Computed values

compound & space group & system & observed & theory & remark & electron effective mass m* [m_e] \\
\hline
ordered Mo₀.₇₅W₀.₂₅Te₂ & Imm2, #44 & - & - & r2SCAN+rVV10 & doubtful & 0.50 \\
GaScMgO₄ & R3m, #160 & - & - & DFT (PBEsol) & - & 0.41 \\
PbZrSr₂O₆ & P4/mmm, #123 & - & - & DFT (PBE) & - & 0.21 \\
Sb4SeS5 & P21/m & - & - & vdW-DF-cx & - & 0.44 \\
ordered Hg₀.₂₅Zn₀.₇₅S & Cm, #8 & - & - & DFT (PBE) & - & 0.14 \\
3R-MoSe₂ & R3m, #160 & +1.5% biaxial strain in the (0001) plane, other dimensions held & MoSe2 (1H monolayer, P63/mmc): electron mass 0.8 m_e (monolayer, temperature dependence of Shubnikov-de Haas oscillation amplitude) & DFT-LDA & - & 0.60 \\
InAl2P3 & P3m1 & +3.6% shear strain between [0001] and [1-100] & - & DFT (PBE) & - & 0.37 \\
ordered W₀.₅Mo₀.₅Te₂ & P6̄m2, #187 & - & - & rev-vdW-DF2 & - & 0.45 \\
Zn6S5Se & P3m1 & - & - & GLLB-SC & - & 0.19 \\
Sn₂MgO₃ & - & nanosheet, +4% uniaxial strain along a shortest lattice vector & - & DFT (r2SCAN) & - & 0.84 \\
Al8P3As5 & P2 & on the lattice of Ga8P3As5 & - & DFT (PBEsol) & - & 0.30 \\
ordered Sc₀.₆Ga₀.₄N & C2/m, #12 & -2.25% biaxial strain in the (001) plane & - & WC & - & 0.41 \\